DFT results

* BiRuS [Pc, No. 7]: r²SCAN total magnetic moment per atom 0.00 μB/atom
* BaLa3Ga4 [Pmmn, No. 59]: r²SCAN calculated electronic band gap 0.00 eV
* HoErOsB6(231) surface [Pbam, No. 55]: LDA surface energy γ 2.81 J/m²
* Ba2SrAs4(110) surface [Fdd2, No. 43]: r2SCAN+rVV10 surface energy γ 0.62 J/m²
* Cs2Na2Bi2TeS3 [Pc]: r2SCAN+rVV10 enthalpy of formation -0.92 eV/atom
* SnS [Pca21, No. 29]: G0W0 with spin-orbit coupling calculated electronic band gap 1.39 eV; vs measured: SnS (alpha-SnS, orthorhombic Pnma): band gap 1.05 eV
* Ti12O23 [C2/m, No. 12]: r²SCAN mass density 3.95 g/cm3, ΔE vs. competing phases 9 meV atom⁻¹, atomisation energy per atom 6.77 eV/atom, N(E_F) 0.15 per eV per atom
* HfW7 [C2/m, No. 12]: r²SCAN enthalpy of formation 0.01 eV/atom
* NaCa5GeAsO2 [Pmma]: r²SCAN atomic volume 20.1 Å³ per atom
* SrPbS2 [P4/mmm, No. 123]: G0W0 from r2SCAN (with r2SCAN's spin-orbit coupling added) minimum vertical band gap from one-shot GW with spin-orbit coupling 0.94 eV, calculated minimum direct gap minus fundamental gap from G0W0 with spin-orbit coupling 0.00 eV
* MgMoB4(110) surface [Cmcm, No. 63]: r²SCAN r²SCAN ΔE_ads(H) -1.02 eV, r²SCAN ΔE_ads(N) -0.76 eV, difference in adsorption energies (H minus N) at the r²SCAN level -0.25 eV
* HgAl2SiAs4 [I-4, No. 82]: G0W0 with spin-orbit coupling calculated electronic band gap 1.53 eV